DFT results

NbIr$_3$ (Pm-3m), under uniaxial strain of +3% in the [110] direction by HSE => calculated energy band gap 0.0 eV
SrOs$_2$O$_6$ (P-31m) by revTPSS (remark: doubtful: so small a gap may close between the k-points) => calculated energy band gap 0.1 eV
V2Ru3Ir3 (P-6m2) by r2SCAN+SOC => calculated energy band gap 0.0 eV
LaPt$_3$B (P4mm) by GGA-PBEsol => calculated energy band gap 0.0 eV
Cs$_6$AgAuO$_2$ (P-6m2) by WC => calculated energy band gap 1.5 eV
cubic BAs (F-43m), +2.25% shear strain between [110] and [001] by HSE => calculated energy band gap 1.8 eV; vs experiment: unstrained BAs (cubic (zinc blende), F-43m): band gap 1.82 eV (single crystal, 300 K, UV-visible absorption)
AlSiTe (R-3m) by DD-PBE0 => calculated energy band gap 1.5 eV
In$_4$BiSb$_3$ (P-43m) by LAK => calculated energy band gap 0.0 eV
gray As (R-3m) by DFT-LDA => calculated energy band gap 0.0 eV; vs experiment: As (grey amorphous): band gap 1.2 eV (300 K)
Ba2Au4AlGaGe2 (C222) by HSE => calculated energy band gap 0.0 eV
LiTaIrAl (F-43m), +4.5% biaxial strain in the (001) plane by HSE => calculated energy band gap 0.8 eV
CuGePS (R3m), +2.25% shear strain between [1-100] and [11-20] by DFT-LDA => calculated energy band gap 0.0 eV
inverse Heusler Mn2RuSn (F-43m) by r²SCAN => calculated energy band gap 0.0 eV
Sr2MgZn (P4/mmm) by DFT-LDA => calculated energy band gap 0.0 eV
Mg$_5$CdS$_2$Se$_4$ (P1) by HSE => calculated energy band gap 3.4 eV
Ba$_2$MgCu (R3m), in the Ba$_2$MgPd lattice by HSE => calculated energy band gap 0.0 eV
CaGeS$_2$ (Pm) by DD-PBE0 => calculated energy band gap 1.0 eV
In$_2$AlBAs$_4$ (Amm2), P = 4 GPa by DFT-LDA => calculated energy band gap 0.0 eV
V2TaWGe8 (P-1) by HSE => calculated energy band gap 0.0 eV
NaScCdH6 (P-6) by r2SCAN+SOC => calculated energy band gap 2.6 eV
wurtzite ZnO (P6$_3$mc), under uniaxial strain of +2% in the [11-20] direction, other dimensions fixed by HSE => calculated energy band gap 2.5 eV; vs experiment: unstrained ZnO (P63mc): band gap 3.2 eV (300 K)
SrCo$_2$Ga$_2$ (I4/mmm) by MS2 => calculated energy band gap 0.0 eV
Rh$_5$Au (P4/mmm) by GGA-PBEsol => calculated energy band gap 0.0 eV
Zr$_2$PtSi$_2$ (Immm) by HSE12 => calculated energy band gap 0.0 eV
LaAlPAs (Cc), in the InAlPAs lattice by GGA-PBEsol => calculated energy band gap 0.4 eV
YCo$_2$Ag (P4/mmm), in the ScCo$_2$Ag lattice by r²SCAN => calculated energy band gap 0.0 eV
Mg$_2$ZnO$_3$ (I4/mmm), under uniaxial strain of +1.6% in the [001] direction, other dimensions fixed by HSE => calculated energy band gap 4.1 eV
pyroxene-type BiGaO$_3$, -0.75% (010) biaxial strain by GGA-PBEsol => calculated energy band gap 1.9 eV
NaCaCdBi (F-43m) by HSE => calculated energy band gap 0.3 eV
Ca$_6$ZrSe$_8$ (Fm-3m), (111) in-plane biaxial strain of +2.4%, no out-of-plane cell relaxation by r²SCAN => calculated energy band gap 2.0 eV
Cr$_2$S$_3$Se (P3m1) by HSE06+D3(BJ) => calculated energy band gap 0.7 eV
K$_4$Cu$_4$SeS$_3$ (Imm2), +2.4% (010) biaxial strain by HSE => calculated energy band gap 1.5 eV